Computed values

tetragonal Cu-In-Sn compound CuIn<sub>2</sub>Sn<sub>2</sub> (I4/mmm, tetragonal) by GGA-PBEsol -> mean atomic volume 22.8 Å³/atom
rhombohedral CuScF<sub>4</sub> (copper scandium fluoride) (R-3m, rhombohedral) by GGA-PBEsol -> mean atomic volume 11.5 Å³/atom
orthorhombic PbZrO<sub>3</sub> (lead zirconium oxide) (Amm2, orthorhombic) by GGA-PBEsol -> mean atomic volume 14.5 Å³/atom [experiment: volume = 14.36 Å³/atom (diffraction)]
orthorhombic Sn<sub>4</sub>C<sub>3</sub>Ge (Amm2, orthorhombic) by MACE-MPA-0 (machine-learned potential) -> mean atomic volume 19.1 Å³/atom
alpha-AgSbS<sub>2</sub> (C2/c, monoclinic), uniaxial strain ε = +0.75% along [001] by MACE-MPA-0 (machine-learned potential) -> mean atomic volume 24.7 Å³/atom [experiment: unstrained AgSbS2 (C2/c): volume = 23.17 Å³/atom (diffraction)]
tetragonal Ca<sub>2</sub>AuScO<sub>4</sub> (calcium gold scandium oxide) (P4/mmm, tetragonal) by GGA-PBE -> mean atomic volume 14.2 Å³/atom
monoclinic Sr<sub>2</sub>ZrHfO<sub>6</sub> (strontium zirconium hafnium oxide) (Cm, monoclinic) by GGA-PBEsol -> mean atomic volume 14.0 Å³/atom
ZnSnO2 (P4mm), at 4 GPa by DFT-LDA -> mean atomic volume 14.1 Å³/atom
Pb2HfTiO6 (P4/mmm) by DFT-LDA -> mean atomic volume 12.7 Å³/atom
tetragonal Ba<sub>2</sub>BiNbO<sub>6</sub> (barium bismuth niobium oxide) (P4/mmm, tetragonal), under an applied pressure of 16 GPa by PET-MAD-S 1.6 (machine-learned potential) -> mean atomic volume 14.1 Å³/atom
orthorhombic Mn-Fe-Ni-Co compound MnFe<sub>3</sub>Ni<sub>3</sub>Co (Pmm2, orthorhombic), under an applied pressure of 3 GPa by MACE-MPA-0 (machine-learned potential) -> mean atomic volume 11.4 Å³/atom
orthorhombic Fe-Co-Pt-Ni compound Fe<sub>2</sub>Co<sub>2</sub>PtNi (Amm2, orthorhombic), (001)-plane biaxial strain: -1% by EAM (force field) -> mean atomic volume 11.5 Å³/atom